Computed values

Bi2Pt2SrZr [R3m]
functional: PET-MAD-S 1.6 (machine-learned potential)
wavenumber of the lowest-lying optical phonon at the Brillouin zone centre (negative if imaginary): 45.98 1/cm

ordered InP0.875As0.125 [Cm], biaxially strained by -3% in the (010) plane
functional: r2SCAN+rVV10
calculated electronic band gap: 0.89 eV

Cu2ScGaO4 [P-3m1]
functional: SevenNet-l3i5 (machine-learned potential)
remark: without LO-TO splitting
highest phonon wavenumber at q = 0 (without LO–TO splitting): 730 1/cm

thortveitite-type Ge2In2O7 [C2/m], ε = +2.4% along [001], all other strain components zero
functional: DFT-PBEsol
⟨dNN⟩: 1.833 angstrom
shortest bond length from In to its first coordination sphere: 2.135 angstrom
maximum distance from In to its first-shell neighbors: 2.232 angstrom

Al2Mg3N4 [C2/c], uniaxially strained by +2.4% along [100]
functional: DFT (LDA)
remark: doubtful
directional harmonic mean hole mass ⟨1/mh*⟩⁻¹: 1.587 m_0

Ga4Mn [Im-3m]
functional: DFT-PBEsol
cell volume per atom: 16.8 Å³ per atom

2H-AsIn, biaxially strained by +0.5% in the (11-20) plane
functional: PET-OMat-S (machine-learned potential)
remark: without LO-TO splitting
highest phonon wavenumber at q = 0 (without LO–TO splitting): 198 1/cm
observed: AsIn (P63mc): highest zone-centre phonon 217.2 cm⁻¹ (nanostructure, 78 K, Raman scattering)

TiWCN [R3m]
functional: DFT-PBEsol
cell volume per atom: 9.9 Å³ per atom

Hf4S2Se3Te3 [P3m1], +2% uniaxial strain along [1-100], other dimensions held
functional: DFT (LDA)
density of states within about 0.4 eV of the Fermi energy: 0.197 states/eV per atom

Zr3BiN [Cmcm]
functional: PET-OMat-S (machine-learned potential)
remark: without LO-TO splitting
highest phonon wavenumber at q = 0 (without LO–TO splitting): 515 1/cm

B2BaO6Zr [R-3]
functional: WC
formation enthalpy: -3.05 eV per atom

Na2Nb2O3Se3 [R3]
functional: r2SCAN+D3(BJ)
remark: doubtful: it includes the strain energy of another functional's geometry
formation enthalpy: -1.59 eV per atom